Simulation summary

1. KPtO6I (P312), (11-20) surface, 7.8 Å film: r2SCAN+D3(BJ)-ATM computed smallest direct gap 1.096 eV
2. Cs2PbCl2At2 (I4/mmm), (100) surface, 11.3 Å film: HSE06 hybrid DFT computed smallest direct gap 3.262 eV
3. (100) tetragonal Li$_{2}$BaAs$_{2}$ surface (I4/mmm), t$_{film}$ = 13.5 Å: HSE03 computed smallest direct gap 0.810 eV
4. (001) orthorhombic BiInS$_{3}$ surface (Pnma), t$_{film}$ = 6.5 Å: GW (G0W0 from r2SCAN) computed smallest direct gap 3.647 eV; vs measured: BiInS3 (Pnma): band gap 1.3 eV (film, 500 nm, optical absorption)
5. PbSnS$_{2}$, (10$\bar{1}$0)-oriented slab, ~8 Å slab cut parallel to the {211} planes of the cubic parent structure: HSE06 hybrid DFT computed smallest direct gap 0.787 eV
6. monoclinic CaOBr (C2/m): rVV10 computed smallest direct gap 2.560 eV
7. (100) tetragonal RbLiSe surface (P4/nmm), t$_{film}$ = 6.8 Å: DFT (PBEsol) computed smallest direct gap 1.982 eV
8. (110) monoclinic ordered GeS$_{0.5}$Te$_{0.5}$ surface (P2$_{1}$/m), t$_{film}$ = 16.4 Å: SCAN+rVV10 computed smallest direct gap 0.701 eV
9. Na3LaCl6 (R-3): HSE06 hybrid DFT computed smallest direct gap 6.781 eV
10. Ta2SnO6 (C2/m), (110) surface, 7.1 Å film: HSE06 hybrid DFT (remark: doubtful: the cells may differ in a second way, such as a distortion that only some of them made, so their differences needn't come from the stated change) computed smallest direct gap 3.874 eV
11. (010) monoclinic In$_{3}$Al$_{2}$NP$_{4}$ surface (Cm), t$_{film}$ = 7.8 Å: HSE12+SOC computed smallest direct gap 2.583 eV
12. cuprite (Cu$_{2}$O), (311) slab, t$_{film}$ = 6.4 Å: HISS computed smallest direct gap 2.402 eV; vs measured: bulk Cu2O (Pn-3m): band gap 2.17 eV (0 K, direct)
13. tetragonal BSi$_{2}$P (I$\bar{4}$2d): r2SCAN meta-GGA computed smallest direct gap 0.552 eV
14. Ge3SSeTe (Cm): DFT (PBEsol) computed smallest direct gap 0.252 eV
15. (100) orthorhombic Rb$_{2}$NiS$_{2}$ surface (Immm), t$_{film}$ = 10.3 Å: HSE06 hybrid DFT computed smallest direct gap 1.062 eV
16. (010) orthorhombic Pb$_{3}$S$_{2}$Se surface (Immm), t$_{film}$ = 12.0 Å: HSE06 hybrid DFT computed smallest direct gap 1.828 eV